Computed values

B2 nickel monoaluminide (Pm-3m, No. 221) by PET-OMat-S (machine-learned potential) => modulus of rigidity (Hill average) 73.47 GPa, polycrystalline Young's modulus (Hill) 190.8 GPa, energy per atom referenced to the CuPt-type structure -252.6 meV per atom, Poisson's ratio (Hill) 0.298, polycrystalline longitudinal sound velocity 6.571 km s⁻¹, aggregate shear-wave velocity VS 3.523 km s⁻¹ [expt.: shear modulus 71.5 GPa (polycrystal, 295 K), Young's modulus 188 GPa, Poisson's ratio 0.313 (polycrystal, 295 K)]
Li2TeBr6 (R-3, No. 148) by MACE-MPA-0+D3(BJ) (machine-learned potential) => modulus of rigidity (Hill average) 10.33 GPa, polycrystalline Young's modulus (Hill) 26.04 GPa, elastic stiffness c11 41.45 GPa, elastic stiffness c12 11.06 GPa, elastic stiffness c13 7.57 GPa, elastic stiffness c33 30.35 GPa